DFT results

According to DFT-r2SCAN, Ba2PbSnO6 [P4/mmm] (remark: doubtful: it includes the strain energy of another functional's geometry) has an energy of formation of -2.19 eV per atom.
According to MACE-MPA-0 (machine-learned potential), M'-YTaO4 [P2/c] (initial space group Pc) has an energy of formation of -3.43 eV per atom. When it is measured, the formation enthalpy is -2067 kJ/mol, or -3.571 eV/atom (M' monoclinic, powder, 298 K, oxide melt solution calorimetry with literature oxide enthalpies).